Computed values

r²SCAN linear response gives K<sub>2</sub>MnCl<sub>5</sub> (#123) a spin-wave bandwidth (linear response) of 38 meV, a Weiss temperature from linear-response exchange parameters of -262 K and a magnon velocity from linear response of 27.9 km/s. r²SCAN+rVV10 predicts that PtSi<sub>2</sub>As<sub>2</sub> (#9) has a K<sub>0</sub> of 124 GPa. r2SCAN predicts that LuThPt (#69) has a net magnetic moment μ of 0.09 μB per atom. PBE predicts that Gd<sub>2</sub>RhPd<sub>3</sub>Sn<sub>2</sub> (#115) has a ΔE<sub>f</sub> of -0.78 eV atom⁻¹. r2SCAN predicts that Be4In3Al5S16 (R-3m) has a net magnetic moment μ of 0.00 μB per atom. HSE06 gives CdPt<sub>3</sub>O<sub>6</sub> (#65) a net magnetic moment μ of 0.00 μB per atom. DD-RSH-CAM with spin-orbit coupling gives Tl3BiCl6 (P21/c) a calculated E<sub>gap</sub> of 3.48 eV. In experiments on Rb2CuCl4 (Cmce), the volume is 28.70 Å³/atom (diffraction). r²SCAN+rVV10 predicts that Rb<sub>2</sub>CuCl<sub>4</sub> (#64) has a volume of 27.5 Å^3/atom.